Simulation summary

| formula | space group | system | method | remark | result | measured |
|---|---|---|---|---|---|---|
| Sc2GaN3 | No. 164 | - | PBEsol on HSE06 bands + SOC | - | orientation-averaged electron mobility at 300 K 382.9 cm2/V·s; electron mobility perpendicular to the c axis at 300 K 390.2 cm2/V·s; electron mobility parallel to c at 300 K 368.2 cm2/V·s; isotropically averaged hole mobility (T = 300 K) 199.8 cm2/V·s; μh in the basal plane at 300 K 85.30 cm2/V·s; c-axis μp at 300 K 428.8 cm2/V·s | - |
| B3P2N | No. 44 | - | GFN1-xTB (tight binding) | - | bulk modulus 208 GPa | - |
| L12 Ni3Ge | No. 221 | +2.4% uniaxial strain along [111] | LDA | doubtful | density of states N(E) averaged over approximately EF ± 0.2 eV 0.472 states/eV per atom | - |
| graphite (carbon) | No. 194 | +1% biaxial strain in the (0001) plane, other dimensions held | LDA | - | strain-induced change in total energy 6.675 meV per atom; direction-averaged in-plane stress σip (positive for tension) 12.53 GPa | - |
| β-nickel monoaluminide | - | - | PBEsol | - | frequency of the highest optical mode at Γ in the computed cell 360.4 1/cm; Poisson's ratio (Voigt–Reuss–Hill average) 0.299; longitudinal wave velocity of the polycrystalline aggregate 6.808 km/s; vt (polycrystal) 3.648 km/s; Debye temperature from elastic constants 533.8 K | Poisson's ratio 0.313 (polycrystal, 295 K) |
| AgMo3 | No. 123 | - | PBE | - | density of states N(E) averaged over approximately EF ± 0.2 eV 0.988 states/eV per atom; ⟨vF⟩ 3.247 10⁵ m/s; Voigt–Reuss–Hill shear modulus 59.51 GPa; modulus of elasticity (Hill average) 160.7 GPa; elastic stiffness constant C11 223.4 GPa; elastic stiffness constant C12 155.4 GPa | - |
| rock-salt burnt lime | - | - | GW (G0W0@PBE) | - | computed electronic band gap 5.94 eV | band gap 7.09 eV (rock-salt) |
| AlB3As4 | No. 215 | - | PET-OMAD-S (machine-learned potential) | - | lattice thermal conductivity at 300 K, averaged over x, y and z 87.38 W m-1 K-1; lattice thermal conductivity (κxx + κyy + κzz)/3 at 300 K with one isotope per element 89.28 W m-1 K-1 | - |
| NbW3 | No. 225 | - | PET-OMAD-S (machine-learned potential) | - | bulk modulus 258 GPa | - |
| zinc-blende aluminium arsenide | - | - | PBE+D3(BJ) | - | V/N 22.8 Å3/atom | volume 22.67 Å³/atom (diffraction) |
| IrAl3 | No. 194 | - | SevenNet-l3i5 (machine-learned potential) | - | V/N 15.6 Å3/atom | - |
| rock-salt scandium monosulphide | - | at 7.5 GPa | PET-OMAD-S (machine-learned potential) | - | V/N 16.0 Å3/atom | ScS (Fm-3m) at ambient pressure: volume 17.23 Å³/atom (diffraction) |
| fcc aluminium | - | at 3 GPa | PBEsol | - | density of states N(E) averaged over approximately EF ± 0.2 eV 0.382 states/eV per atom; ⟨vF⟩ 14.79 10⁵ m/s; Drude ħω_p (rms average over x, y and z) 12.43 eV; orientation-averaged ρλ product 4.990 10⁻¹⁶ Ω m² | Al (Fm-3m) at ambient pressure: plasma energy 14.9 eV, product of resistivity and mean free path 7.6 10⁻¹⁶ Ω m² (single crystal, by Fuchs' model, residual resistivity against thickness) |
| zinc-blende GaAs | F-43m | at 3 GPa | PBEsol | - | lattice thermal conductivity at 300 K, averaged over x, y and z 39.92 W m-1 K-1; lattice thermal conductivity (κxx + κyy + κzz)/3 at 300 K with one isotope per element 40.95 W m-1 K-1 | GaAs (F-43m) at ambient pressure: thermal conductivity 46 W/(m K) (typical value) |
| LuIn3 | Pm-3m | - | LDA | - | density of states N(E) averaged over approximately EF ± 0.2 eV 0.429 states/eV per atom | - |
| HfTi2N3 | I4/mmm | - | optB88-vdW | - | computed electronic band gap 0.00 eV | - |
| rock-salt LaTe | Fm-3m | - | PBEsol | doubtful | EPC constant λ 0.434 | - |
| α-GeTe | R3m | -1% biaxial strain in the (0001) plane | PBEsol | - | elastic stiffness constant C33 56.52 GPa; elastic stiffness constant C44 45.58 GPa; strain-induced change in total energy 1.729 meV per atom; direction-averaged in-plane stress σip (positive for tension) -1.052 GPa; Poisson's ratio (Voigt–Reuss–Hill average) 0.196; longitudinal wave velocity of the polycrystalline aggregate 3.792 km/s | unstrained GeTe (R3m): Poisson's ratio 0.27 (resonant ultrasound spectroscopy at room temperature); unstrained GeTe (rhombohedral, R3m): longitudinal speed of sound 3.384 km/s (ceramic, 300 K, ultrasonic flaw detector) |
| fluorite-type SrCl2 | Fm-3m | - | GW (G0W0@PBE) | - | computed electronic band gap 7.74 eV | band gap 7.5 eV |
| CsCl-type GaRu | - | - | r²SCAN | - | V/N 13.5 Å3/atom | volume 13.64 Å³/atom (diffraction) |
| delafossite copper aluminum dioxide | No. 166 | -3% biaxial strain in the (0001) plane | PBEsol | without LO-TO splitting | highest-frequency Γ mode without LO–TO splitting 772 1/cm | unstrained CuAlO2 (delafossite, R-3m): highest zone-centre phonon 767 cm⁻¹ (powder, Raman spectroscopy) |
| AlB2-type tantalum diboride | No. 191 | - | PBEsol | - | elastic stiffness constant C13 211.4 GPa; elastic stiffness constant C33 485.1 GPa; elastic stiffness constant C44 227.3 GPa; Poisson's ratio (Voigt–Reuss–Hill average) 0.225; longitudinal wave velocity of the polycrystalline aggregate 7.002 km/s; vt (polycrystal) 4.172 km/s | - |
| LiMgPdSn | No. 216 | - | LDA | - | V/N 16.0 Å3/atom | volume 16.54 Å³/atom (diffraction) |
| delafossite CuInO2 | R-3m | - | PBEsol | doubtful | lattice parameter c 17.31 Å | a = 3.292, c = 17.388 Å (delafossite) |
| HfSiC2 | No. 156 | - | PET-MAD-S 1.6 (machine-learned potential) | - | ΔEf -0.22 eV/atom | - |
| Rb2HgO2 | No. 139 | - | PBEsol | without LO-TO splitting | highest-frequency Γ mode without LO–TO splitting 614 1/cm | - |
| ordered Sn0.25Si0.75 | No. 156 | -2% biaxial strain in the (0001) plane | r²SCAN | - | V/N 22.7 Å3/atom | - |
| AuCu3-type YIn3 | No. 221 | -1.5% biaxial strain in the (001) plane | LDA | - | computed electronic band gap 0.00 eV | unstrained YIn3 (L1_2, Pm-3m): band gap 0 eV (a metal, no gap) |
| Al3NP2 | No. 156 | +1.6% biaxial strain in the (11-20) plane, other dimensions held | HSE06 | - | computed electronic band gap 0.73 eV | - |
| RbKMg2F6 | Fm-3m | - | r²SCAN | doubtful: it includes the strain energy of another functional's geometry | formation energy referenced to the Pm-3m phases of KMgF3 and RbMgF3 3.671 meV per atom | - |
| CaAlSiH | No. 156 | - | PBEsol | - | ΔEf -0.43 eV/atom | - |
| rock-salt SrSe | Fm-3m | -2.4% biaxial strain in the (001) plane | PBEsol | - | wavenumber of the lowest-lying optical phonon at the Brillouin zone centre (negative if imaginary) 124.8 1/cm; lattice thermal conductivity at 300 K, averaged over x, y and z 18.88 W m-1 K-1; κ_lat ⊥ c at 300 K 21.46 W m-1 K-1; c-axis lattice thermal conductivity at 300 K 13.72 W m-1 K-1; lattice thermal conductivity (κxx + κyy + κzz)/3 at 300 K with one isotope per element 20.11 W m-1 K-1 | - |